Computed values

formula  symmetry  case  lab value  theory  remark  computed band gap Eg [eV]
orthorhombic Cs2AgF4  Cmce, no. 64  -  Cs2AgF4 (phase not stated): optical gap 2.2 eV (charge-transfer absorption, optical absorption)  hybrid DFT (HSE06)  -  2.66
ZnB12O14(OH)10  P21/c  on the r2SCAN+rVV10 structure  -  HISS  -  8.92
monoclinic CuNb3O8  P2_1/c, no. 14  -  band gap 1.27 eV (powder, optical absorption edge)  AM05  -  0.80
xenotime-type LuPO4  -  -  optical gap 8.6 eV (host exciton creation energy)  hybrid DFT (HSE06)  -  7.99
β-KBiSe2  -  -  optical gap 1.09 eV (at room temperature, by diffuse reflectance, on a powder)  rVV10  -  1.04
triclinic KAg2SbS3  P-1, no. 2  -  -  HSE06, corrected for spin-orbit coupling  -  2.66
wurtzite CuH  -  -  -  r²SCAN0  -  2.38
orthorhombic CaTaO2N  Pmc2_1, no. 26  -  CaTaO2N (perovskite, Pnma): band gap 2.4 eV  HSE06+D3  -  2.61
sinoite (Si2ON2)  -  -  -  r²SCANh  -  6.44
monoclinic TlAsSe2  P2_1/c, no. 14  -  -  BLYP  it relaxed far from the starting structure  1.27
rock-salt SrTe  Fm-3m  on the r2SCAN+rVV10 structure  smallest direct gap 3.6 eV (optical spectroscopy)  DD-RSH-CAM with spin-orbit coupling  -  2.61
orthorhombic Cs2Sb  Pnma, no. 62  -  -  rev-vdW-DF2  -  0.26